First-principles data

[r²SCAN] V₂InC in P6₃/mmc, no. 194: mass density = 7.156 g/cc, average nearest-neighbor distance ⟨dNN⟩ = 2.250 Å, lattice parameter a = 3.009 Å, unit cell dimension c = 13.54 Å, average bond length from In to its 12 closest atoms = 2.958 Å
[r²SCAN] MgTaPt₂ in P4/mmm, no. 123: lattice parameter a = 2.878 Å, unit cell dimension c = 7.648 Å, mass density = 15.60 g/cc, average nearest-neighbor distance ⟨dNN⟩ = 2.783 Å, average bond length from Pt to its 12 closest atoms = 2.821 Å
[r²SCAN] post-perovskite NaZnF3 in Cmcm: effective mass of electrons = 0.52 m_0
[r²SCAN] SrSe2Te in P-421m: effective mass of electrons = 0.92 m_0
[GGA-PBEsol] InS in Pnnm: photon energy at which the absorption coefficient reaches 10 μm⁻¹ = 1.865 eV, R(589 nm) = 36.89 %, RI at 589 nm = 3.970, k (589 nm) = 0.679, RI at 193 nm = 1.741, k (193 nm) = 2.190
[GGA-PBEsol] ZrNbFe in P4/mmm, no. 123, (1+1) SL: mean atomic volume = 16 A^3/atom
[OFR2] GePoTe in P21/m: electronic density of states near the Fermi level (within about 0.4 eV) = 0.449 states/eV per atom
[SevenNet-0 (machine-learned potential)] Ti₂TaNbBi₂ in P4mm, no. 99, (1+1) SL: enthalpy of formation = 0.0 eV per atom
[GGA-PBEsol] Sr₃MgSe₂S₂ in P4mm, no. 99, (4+4) SL: effective mass of electrons = 0.39 m_0
[optPBE-vdW] LaPt₄ in I4/mmm, no. 139: electronic density of states near the Fermi level (within about 0.4 eV) = 1.112 states/eV per atom
[HSE12s] BaSrPb₄ in P2/m, no. 10, (1+1) SL: calculated energy band gap = 0.0 eV
[HSE12] LaDyCo₄B₂C₂ in Amm2, no. 38, (1+1) SL (remark: not the ground state): electronic density of states near the Fermi level (within about 0.4 eV) = 0.231 states/eV per atom, degree of spin polarisation around EF = 12.62 %, largest local spin magnetic moment μ_spin = 5.083 μ_B
[HSE] Ti₃Te₂Se in R32, no. 155: calculated energy band gap = 0.0 eV
[r²SCAN+D3(BJ)-ATM] AlTe in P6₃/mmc, no. 194: mean atomic volume = 25 A^3/atom
[HSE03] Ta₂RhCu₅ in Amm2, no. 38: calculated energy band gap = 0.0 eV
[LDA] Zr₂Mn₂Co₂SnPb in P4̄m2, no. 115, (1+1) SL (remark: not the ground state): electronic density of states near the Fermi level (within about 0.4 eV) = 1.329 states/eV per atom, degree of spin polarisation around EF = -41.36 %, largest local spin magnetic moment μ_spin = 2.392 μ_B
[PET-OMat-S+D3(BJ) (machine-learned potential)] LiTlBr₂Cl₂ in P2₁/m, no. 11, (2+2) SL: enthalpy of formation = -1.2 eV per atom
[MS-B86bl] KErO2 in R-3m: largest local spin magnetic moment μ_spin = 2.861 μ_B
[LDA] VC in P63/mmc: electronic density of states near the Fermi level (within about 0.4 eV) = 0.774 states/eV per atom, largest local spin magnetic moment μ_spin = 0.000 μ_B
[HSE] antiperovskite Ca3SnO in Pm-3m: mean atomic volume = 23 A^3/atom; vs observed: volume = 22.59 Å³/atom (diffraction)
[LDA] Cu₅Au₅Sn₂ in P2, no. 3, (1+1) SL (remark: doubtful: it includes the strain energy of another functional's geometry): enthalpy of formation = 0.0 eV per atom
[AM05] CaWO4 in I41/a (remark: doubtful: it includes the strain energy of another functional's geometry): enthalpy of formation = -2.6 eV per atom; vs observed: formation enthalpy = -381.5 kcal/mol, or -2.757 eV/atom (298 K, hydrogen reduction equilibrium)
[GGA-PBEsol] zircon (ZrSiO₄): mean atomic volume = 11 A^3/atom; vs observed: volume = 10.91 Å³/atom (diffraction)
[HSE] In₄TeS in C2/m, no. 12, (2+2) SL (remark: doubtful: it includes the strain energy of another functional's geometry): enthalpy of formation = -0.2 eV per atom
[LDA] TaW₃ in Immm, no. 71: electronic density of states near the Fermi level (within about 0.4 eV) = 0.409 states/eV per atom
[HISS] Ni₃Bi in Pm3̄m, no. 221: calculated energy band gap = 0.0 eV
[r²SCAN+D4] BaSrCd₂Bi₂H₂ in P4mm, no. 99, (1+1) SL: photon energy at which the absorption coefficient reaches 10 μm⁻¹ = 1.774 eV, R(589 nm) = 44.77 %, RI at 589 nm = 4.660, RI at 193 nm = 0.850, k (193 nm) = 1.701
[SevenNet-0 (machine-learned potential)] YPt₂Ga₂ in P4/nmm, no. 129: elastic constant C44 = 10.91 GPa, maximum phonon frequency at Γ (simulation cell) = 237.0 1/cm, VRH Poisson's ratio = 0.458
[BLYP] Ca₂ZrSiO₆ in P4/mmm, no. 123, (2+2) SL: mean atomic volume = 12 A^3/atom
[GGA-PBEsol] CoIrAl₂ in P4/mmm, no. 123, (4+4) SL: mean atomic volume = 12 A^3/atom
[MS-B86bl] Ti₂Nb₂MoCo₃ in P4mm, no. 99, (2+2) SL (remark: doubtful: it includes the strain energy of another functional's geometry): enthalpy of formation = -0.2 eV per atom
[SevenNet-l3i5 (machine-learned potential)] cubic BaSnO₃ in Pm3̄m, no. 221: enthalpy of formation = -2.2 eV per atom